Task: estimate the r²SCAN result for a neutral Mg vacancy (V_Mg) in Mg5Au2 (Ibam) (μ_Mg at the Mg-rich limit).
Answer: formation energy 1.02 eV

Task: estimate the r²SCAN result for a neutral C vacancy (V_C) in TbCoC (P42/mmc) (remark: 4f moments left out).
Answer: change of the net moment by a vacancy 0.00 μB

Task: estimate the r2SCAN+rVV10 result for YTe3 (yttrium tritelluride) (Cmcm).
Answer: exfoliation energy without the dispersion term 5.9 meV/Å²

Task: estimate the r²SCAN result for Sr5Ge2N6 (C2/c).
Answer: density 4.87 g/cm³, energy above competing phases -21 meV/atom and cohesive energy 4.29 eV/atom

Q: What does r²SCAN give for InB3O6 (C2)?
A: The theoretical least direct gap is 4.43 eV.

Q: What does BEEF-vdW, on RPBE's structures give for the (001) surface of LaMg3Ru (P21/m)?
A: The adsorption energy of OH by BEEF-vdW is -1.92 eV, the adsorption energy of Cl by BEEF-vdW is -2.34 eV and the adsorption energy of Cl less that of OH by BEEF-vdW is -0.41 eV.

Task: estimate the r2SCAN+rVV10 result for fcc indium.
Answer: density 7.43 g/cm³, cohesive energy 2.65 eV/atom and states at Fermi level 0.432 per eV per atom
Experimentally, In (A6, I4/mmm) has a density of 7.31 g/cm³ (298 K). Experimentally, In (tetragonal, I4/mmm) has a cohesive energy of 2.52 eV per atom.

Task: estimate the r²SCAN result for RbBi3O4I2 (Amm2).
Answer: volume 23.9 Å³/atom

Task: estimate the r2SCAN+rVV10 result for the (111) surface of Rb2CO3 (P21/c).
Answer: surface energy 0.42 J/m2

Q: What does r²SCAN give for ScTiO (P4/nmm)?
A: The formation energy is -2.11 eV/atom.

Q: What does r²SCAN give for Ru2Be2Ga (P4/mbm)?
A: The magnetic moment is 0.00 μB/atom.

Q: What does r2SCANh give for Sc16Mo7TeO48 (Fmmm)?
A: The theoretical band gap with spin-orbit coupling is 2.97 eV, the density is 4.54 g/cm³ and the energy above competing phases is 56 meV/atom.

Q: What does r2SCAN+U+rVV10 give for Ba16CdMn7I48 (P-1) (remark: the magnetic order is undecided)?
A: The largest atomic moment is 4.61 μB, the magnetisation is 0.02 T and the lead of parallel spins over the best other order is -1 meV per magnetic atom.

Task: estimate the r²SCAN result for Pd5InSe2 (I4/mmm).
Answer: density 8.81 g/cm³, energy above competing phases 17 meV/atom, cohesive energy 3.92 eV/atom and states at Fermi level 0.45 per eV per atom

Task: estimate the HSE result for Na2Y(CO3)F3 (Pbca).
Answer: theoretical least direct gap 7.47 eV

Task: estimate the r²SCAN result for MgSb2(PO4)2(OH)2 (P1).
Answer: volume 12.9 Å³/atom

Task: estimate the the study of doping limits (r2SCAN, against HSE06's band edges) result for Ba2BiInS5 (Cmc21).
Answer: n-type doping limit below the conduction-band bottom 0.43 eV

Task: estimate the r²SCAN result for Nb2MnFe3 (P63/mmc).
Answer: elongation of the equilibrium shape 1.02, flatness of the equilibrium shape 1, share of the equilibrium shape on its main form of face 28 %, mean surface energy of the equilibrium shape 2.595 J/m², formation energy of a 5 nm particle 0.242 eV per atom and sphericity of the equilibrium shape 0.98

Q: What does r²SCAN give for Zr2CN (R-3m)?
A: The shear modulus is 180 GPa and the Young's modulus is 435 GPa.

Q: What does r2SCAN+rVV10 give for ZnSnF4 (P-1)?
A: The shear modulus is 30 GPa and the Young's modulus is 74 GPa.

Task: estimate the r²SCAN result for PbAu3O6 (R-3).
Answer: formation energy -0.33 eV/atom

Q: What does RPBE give for Ag5Sn2 (C2/c)?
A: The adsorption energy of O by RPBE is 1.04 eV.

Q: What does r²SCAN give for Pr2Sn3Bi (Cmmm)?
A: The formation energy is -0.72 eV/atom.

Task: estimate the HSE result for LiZn2GaSe4 (I-42m).
Answer: theoretical least direct gap 2.75 eV

Task: estimate the BEEF-vdW, on RPBE's structures result for the (10-10) surface of Ti3GeN2 (P63/mmc).
Answer: adsorption energy of H by BEEF-vdW 0.16 eV

Q: What does the study of adsorption in HSE06+D4 (starting from r2SCAN's structures) give for the (100) surface of CdZnGe2P4 (I-4)?
A: The adsorption energy of CO by HSE06+D4 is -0.37 eV.

Task: estimate the evGW0 result for B20 RuGe (P213).
Answer: theoretical band gap 0.32 eV
Experimentally, RuGe (P213) has a band gap of 0.15 eV (B20 cubic, ceramic, electrical resistivity).

Task: estimate the r²SCAN result for the (001) surface of NiFe8Ga7Te8O48 (C2).
Answer: surface energy 0.95 J/m2

Task: estimate the r²SCAN result for the (10-1) surface of La7MnTa8O8N16 (P1).
Answer: surface energy 1.50 J/m2

Q: What does r2SCAN+rVV10 give for Cu2MgSiTe3Se (Cm)?
A: The density is 5.15 g/cm³, the energy above competing phases is 69 meV/atom and the cohesive energy is 3.52 eV/atom.

Q: What does r2SCANh give for HfCu6Si2 (P4/mmm)?
A: The theoretical band gap is 0.00 eV.

Q: What does r²SCAN give for a S interstitial (S_i) in ZrNbC2 (R-3m) (remark: with one C atom pushed out of its site)?
A: The volume that one added S atom takes up is 23.5 Å³.